We ran PET-OMat-S (machine-learned potential) on AsGaIn3N3 (Amm2, #38) and found that its volume per atom is 17.8 Å^3/atom.

We ran GGA-PBEsol on cobalt tantalate (CoTa2O6) (C2/m, #12) and found that its volume per atom is 12.0 Å^3/atom. In experiments on CoTa2O6 (P42/mnm), the volume is 11.43 Å³/atom (diffraction).

When Ga3AsSb2 (I-4m2) is calculated with GGA-PBEsol, the volume per atom is 26.5 Å^3/atom.

When rock-salt HfN (Fm-3m) is calculated with r²SCAN, the volume per atom is 11.6 Å^3/atom. In the lab, it shows a volume of 11.53 Å³/atom (diffraction).

When MoNb4Ta3W2 (Amm2, #38) is calculated with r²SCAN, the volume per atom is 17.3 Å^3/atom.

When CdPbSeTe (R3m, #160) is calculated with GGA-PBE, the volume per atom is 29.2 Å^3/atom.

When calcium zirconium oxide (CaZrO3) (P3m1, #156) is calculated with MACE-MPA-0 (machine-learned potential), the volume per atom is 13.0 Å^3/atom. In experiments on CaZrO3 (Pm-3m), the volume is 12.99 Å³/atom (diffraction).

When Mg2O4Pb (Fd-3m, #227) is calculated with SevenNet-l3i5 (machine-learned potential), the volume per atom is 12.5 Å^3/atom.

We ran PBE+D3(BJ) on Bi4InSbTe9 (Cm, #8) and found that its volume per atom is 32.7 Å^3/atom.

We ran non-SCC DFTB (tight binding) on silicon carbide (SiC) (C2/m, #12) and found that its volume per atom is 11.6 Å^3/atom. When SiC (51-layer polytype, R3m) is measured, the volume is 10.34 Å³/atom (diffraction).

When BrCl2Na3 (I4/mmm, #139) is calculated with PET-OMat-S (machine-learned potential), the volume per atom is 24.7 Å^3/atom.

We ran PET-OMAD-S+D3(BJ) (machine-learned potential) on ordered InSe0.625S0.375 (Cm, #8) and found that its volume per atom is 26.3 Å^3/atom.